Calculated properties

HSE06 hybrid DFT gives Sc3Ir3Rh3AlGa2 [Imm2] a heat of formation of -1.18 eV/atom.
PET-OMAD-S (machine-learned potential) predicts that PbCd5Te5S [R3] has a heat of formation of -0.34 eV/atom.
PBEsol+DMFT predicts that VNbC2 [R-3m] has a largest long-lived d-shell local moment in the paramagnetic state of 0.162 μB, a largest instantaneous d-shell moment m_inst of 1.752 μB and a ratio of the quasiparticle effective mass to the band mass of 1.169.
HSE06 hybrid DFT gives CuTiSn [P63mc] (remark: without LO-TO splitting) a highest phonon wavenumber at q = 0 (without LO–TO splitting) of 236 cm⁻¹.
optB86b-vdW predicts that LaCoIn5 [P4/mmm] has a heat of formation of -0.30 eV/atom.
DFT-LDA gives Sn2Ge3Si3 [Cmm2] a mean atomic volume of 23.4 Å³/atom.
r2SCAN meta-GGA gives Cu3Au-type ZnPt3 (on the lattice of CoPt3) (remark: without LO-TO splitting) a highest phonon wavenumber at q = 0 (without LO–TO splitting) of 204 cm⁻¹.
r2SCAN meta-GGA gives orthorhombic-II hafnia (-1.2% biaxial strain in the (001) plane) a mean atomic volume of 9.8 Å³/atom. Experimentally, unstrained HfO2 (P21/c) has a volume of 11.53 Å³/atom (diffraction).
PET-OMAD-S (machine-learned potential) predicts that TaNbCu3Ag3 [P4mm] has a compression modulus of 154 GPa.
LDA (VWN) gives Mo2GaC MAX phase [P63/mmc] (-1% biaxial strain in the (0001) plane) a near-Fermi-level density of states (DOS, window half-width ≈ 0.2 eV) of 0.558 states/eV per atom.
HISS predicts that Y3Sb2S [P-3m1] has a near-Fermi-level density of states (DOS, window half-width ≈ 0.2 eV) of 0.250 states/eV per atom.
PET-OMAD-S (machine-learned potential) gives gold [R-3m] (remark: without LO-TO splitting) a highest phonon wavenumber at q = 0 (without LO–TO splitting) of 124 cm⁻¹.
HSE06 hybrid DFT gives Zr4S7Te [R3m] (on the lattice of Sn4S7Te) (remark: without LO-TO splitting) a highest phonon wavenumber at q = 0 (without LO–TO splitting) of 326 cm⁻¹.
PET-OMat-S (machine-learned potential) predicts that Mo2SiP [P4mm] has a heat of formation of -0.43 eV/atom.
r2SCAN meta-GGA gives LaPd2Al [P63/mmc] a phonon-limited in-plane resistivity ρ_ab at 300 K of 16.38 micro-ohm cm, a c-axis electron-phonon resistivity at 300 K of 34.95 micro-ohm cm, an electron-phonon coupling parameter of 0.398 and an electronic mean free path at T = 300 K of 7.039 nm.
DFT (PBEsol) gives HgCd4STe4 [R3m] (+0.8% biaxial strain in the (0001) plane) a frequency of the lowest Γ-point optical mode (negative values denote imaginary frequencies) of 18.13 cm⁻¹.
PBEsol+DMFT gives TiSnPtSe6 [P3m1] (+2.4% biaxial strain in the (0001) plane) a largest long-lived d-shell local moment in the paramagnetic state of 0.122 μB, a largest instantaneous d-shell moment m_inst of 1.445 μB and a ratio of the quasiparticle effective mass to the band mass of 1.091.
DFT (PBEsol) gives CoBiTe [Pmn21] a heat of formation of -0.15 eV/atom.
DFT-LDA gives MgCd3S4 [P-43m] a heat of formation of -0.90 eV/atom.
rMS-RPBEl predicts that potassium indium tungstate [P-3m1] has an electron effective mass m* of 4.46 m_0.
PBEsol+D3(BJ) predicts that Mg3PCl3 [Pm] (remark: doubtful: it includes the strain energy of another functional's geometry) has a heat of formation of -1.34 eV/atom.
DFT (PBEsol) gives Mg2SiTe3Se [Cm] an ε_s of 9.0.
M08-HX gives Sn2OF2 [C2/m] a calculated E_gap of 5.40 eV.
HISS predicts that KLiCu2Br4 [I222] has a calculated E_gap of 4.04 eV.